Simulation summary

ZrSn2S2Se4 [P3m1], -1.2% uniaxial strain parallel to [0001] | r2SCAN+D3(BJ) | computed Eg (direct): 1.233 eV
copper aluminum telluride CuAlTe2 [Pm] | rVV10 | computed Eg (direct): 0.730 eV [measured: CuAlTe2 (I-42d): band gap = 2.06 eV]
Cd3HgZn2S6 [P3m1] | DFT (PBEsol) | computed Eg (direct): 0.740 eV
cesium indium selenide CsInSe [C2/m] | TPSSh | computed Eg (direct): 1.903 eV
Sc2Se2Te [Immm], at p = 1 GPa | CAM-B3LYP | computed Eg (direct): 4.744 eV
LuMoO4I [C2/m] | AM05 | computed Eg (direct): 0.798 eV
ZrNBr [R-3m] | QSGW | computed Eg (direct): 3.837 eV
NaCd2GaSe3S [Cm] | r2SCANh | computed Eg (direct): 2.243 eV
InAl4P4Sb [R3m], -1.5% uniaxial strain parallel to [11-20] | M08-HX | computed Eg (direct): 3.650 eV
K2Sn2TeSe5 [P1] | evGW@r2SCAN | computed Eg (direct): 2.803 eV
strontium lead sulfide Sr2PbS4 [P21/m] | TM | computed Eg (direct): 1.186 eV
niobium iridium germanide NbIrGe [F-43m], lattice fixed to that of NbIrSn | r2SCAN meta-GGA | computed Eg (direct): 1.490 eV